DFT results

According to r2SCAN meta-GGA, Cu5Mn (space group C2/m, #12) has a shear modulus of 56 GPa and a Young's modulus of 149 GPa.

At the r2SCAN meta-GGA level, LaIrSiN (space group P4/nmm) shows a shear modulus of 94 GPa and a Young's modulus of 240 GPa.

At the r²SCAN+rVV10 level, PdNbB (space group Cmcm, #63) shows a shear modulus of 122 GPa and a Young's modulus of 314 GPa.

At the r2SCAN meta-GGA level, Gd2S3-type Sc2O3 (treated as non-magnetic) shows a shear modulus of 76 GPa and a Young's modulus of 200 GPa. When Sc2O3 (Ia-3) is measured, the shear modulus is 90.52 GPa (sonic resonance) and the Young's modulus is 227.6 GPa (sonic resonance).

At the r²SCAN+rVV10 level, La3Nd2Sn4 (space group P21/c) shows a shear modulus of 27 GPa and a Young's modulus of 70 GPa.

At the r2SCAN meta-GGA level, ordered Mg0.5Hg0.5Se (space group I-42d, #122) shows a shear modulus of 15 GPa and a Young's modulus of 42 GPa.

At the r2SCAN meta-GGA level, PtKGe2 (space group Cmcm, #63) shows a shear modulus of 25 GPa and a Young's modulus of 66 GPa.

At the r2SCAN meta-GGA level, Sc4ZnS2 (space group Cmcm) shows a shear modulus of 46 GPa and a Young's modulus of 117 GPa.

According to r2SCAN meta-GGA, HgCd3O4 (space group Pm-3m) has a shear modulus of 40 GPa and a Young's modulus of 109 GPa.

At the r2SCAN meta-GGA level, Zn3Au12Mn (space group P-6m2, #187) shows a shear modulus of 20 GPa and a Young's modulus of 58 GPa.

According to r2SCAN meta-GGA, Rh4ScSi2 (space group Pnma, #62) has a shear modulus of 79 GPa and a Young's modulus of 212 GPa.

At the r²SCAN+rVV10 level, CrSiSe3 (space group R-3, #148) shows a shear modulus of 22 GPa and a Young's modulus of 56 GPa.

According to r²SCAN+rVV10, NbTlOBr4 (space group C2, #5) has a shear modulus of 14 GPa and a Young's modulus of 35 GPa.

According to r2SCAN meta-GGA, BiAlB2O6 (space group C2, #5) has a shear modulus of 20 GPa and a Young's modulus of 50 GPa.

According to r²SCAN+rVV10, NbBi24Sb7Te48 (space group P1, #1) has a shear modulus of 7 GPa and a Young's modulus of 20 GPa.

According to DFT (PBEsol), CdTi (space group P4/nmm, #129) has a shear modulus of 28 GPa and a Young's modulus of 77 GPa.

According to r²SCAN+rVV10, Sn2K2S3 (space group I213, #199) has a shear modulus of 4 GPa and a Young's modulus of 11 GPa.

At the r²SCAN+rVV10 level, Co3HfB2 (space group P6/mmm, #191) shows a shear modulus of 179 GPa and a Young's modulus of 443 GPa.

According to DFT (PBEsol), ReLa2O5 (space group I4/m, #87) has a shear modulus of 59 GPa and a Young's modulus of 157 GPa.

According to r2SCAN meta-GGA, AlCa3N3 (space group P21/c, #14) has a shear modulus of 53 GPa and a Young's modulus of 136 GPa.

At the r2SCAN meta-GGA level, TaNaO3 (space group Pnma, #62) shows a shear modulus of 61 GPa and a Young's modulus of 149 GPa.

At the r2SCAN meta-GGA level, Ba3ThRu2O9 (space group C2/c) shows a shear modulus of 42 GPa and a Young's modulus of 113 GPa.

At the r2SCAN meta-GGA level, quaternary Heusler MnCoRhSn (space group F-43m) shows a shear modulus of 75 GPa and a Young's modulus of 196 GPa.

According to r2SCAN meta-GGA, Pd4Ca3As4 (space group Immm, #71) has a shear modulus of 32 GPa and a Young's modulus of 85 GPa.